{"formula": "cubic manganese aluminum", "sg": "Pm-3m", "case": "Bi_Mn, substitution level 1/16", "xc": "GGA-PBEsol", "density of electronic states g(E) within roughly 0.4 eV on either side of the Fermi level [states/eV per atom]": 0.952, "DOS spin polarization near E_F [%]": -60.68, "maximum spin magnetic moment on a single atom [μ_B]": 2.672}
{"formula": "tetragonal TaPt8", "sg": "I4/mmm", "xc": "BEEF-vdW", "remark": "doubtful: it includes the strain energy of another functional's geometry", "heat of formation [eV per atom]": -0.38}
{"formula": "SrHI", "case": "Se substituting for I in a sheet, 1 in 8", "xc": "r2SCAN+rVV10", "remark": "doubtful", "electron affinity [eV]": 5.73}
{"formula": "orthorhombic Nb8As3P5", "sg": "Cmm2", "case": "V_As⁰ (site 1 of 2), 32-atom cell, chemical potentials of the pure elements", "xc": "r2SCAN+SOC", "remark": "doubtful: it includes the strain energy of another functional's geometry", "E_form [eV]": 3.83}
{"formula": "orthorhombic Cd3HgTe4", "sg": "Amm2", "case": "S_Te (next to 4 Cd), substitution level 1/16", "xc": "r²SCAN", "calculated largest E_g near the Fermi energy [eV]": 0.633, "calculated occupied-unoccupied gap [eV]": 0.633, "measured": "Cd0.75Hg0.25Te (alloy, F-43m): optical gap 1.03 eV (film, electrodeposited, annealed at 300 C, optical absorption)"}
{"formula": "PtPd", "sg": "P-6m2", "case": "(11-20) surface, 4.1 Å film", "xc": "EAM (force field)", "surface formation energy [J m-2]": 2.32}
{"formula": "tetragonal sodium gallate", "sg": "I-42d", "case": "(110) surface plane, 3.7 Å thick film", "xc": "HSE", "calculated direct band gap [eV]": 4.617}
{"formula": "orthorhombic Mo5RuIrAl", "sg": "Pmm2", "case": "Mo_Ru⁰, 32-atom cell, chemical potentials of the pure elements", "xc": "rev-vdW-DF2", "remark": "doubtful: it includes the strain energy of another functional's geometry", "E_form [eV]": 0.01}
{"formula": "orthorhombic K2CdO2", "sg": "Pbcn", "case": "Ca_K, substitution level 1/16", "xc": "AM05", "remark": "doubtful: it includes the strain energy of another functional's geometry", "energy of substitution [eV]": -1.45}
{"formula": "AuCu3-type UPb3", "sg": "Pm-3m", "xc": "LDA", "remark": "not the ground state", "density of electronic states g(E) within roughly 0.2 eV on either side of the Fermi level [states/eV per atom]": 2.627, "mean Fermi speed [10⁵ m/s]": 1.414, "DOS spin polarization near E_F [%]": 65.36, "maximum spin magnetic moment on a single atom [μ_B]": 2.134, "measured": "ordered moment 1.7 μB (polycrystal, for U, 4.2 K, powder neutron diffraction)"}
{"formula": "rhombohedral CaPdCuGa", "sg": "R3m", "case": "(11-20) surface plane, 4.3 Å thick film", "xc": "HSE", "remark": "doubtful: it includes the strain energy of another functional's geometry", "surface formation energy [J m-2]": 0.96}
{"formula": "orthorhombic potassium tin tribromide", "sg": "Cmcm", "case": "(100) surface plane, 8.6 Å thick film", "xc": "GGA-PBEsol", "surface formation energy [J m-2]": 0.17}
{"formula": "chalcopyrite silver aluminium sulfide", "case": "Re_Ag, substitution level 1/8", "xc": "mBEEF", "remark": "doubtful: it includes the strain energy of another functional's geometry", "energy of substitution [eV]": 5.36}
{"formula": "tetragonal BaAuZn2Si", "sg": "I4mm", "case": "Cd_Zn, substitution level 1/10", "xc": "r2SCAN+SOC", "remark": "doubtful: it includes the strain energy of another functional's geometry", "energy of substitution [eV]": 0.09}
{"formula": "Sc2ZnAl", "sg": "P4/mmm", "xc": "PET-MAD-S 1.6 (machine-learned potential)", "shear modulus (VRH average) [GPa]": 47.96, "VRH Young's modulus [GPa]": 118.4, "elastic modulus C11 [GPa]": 108.5, "elastic modulus C12 [GPa]": 55.06, "elastic modulus C13 [GPa]": 59.24, "elastic modulus C33 [GPa]": 105.6}
{"formula": "monoclinic Au3Ag2Sn2", "sg": "C2/m", "case": "(110) surface plane, 7.6 Å thick film", "xc": "WC", "remark": "doubtful: it includes the strain energy of another functional's geometry", "surface formation energy [J m-2]": 0.63}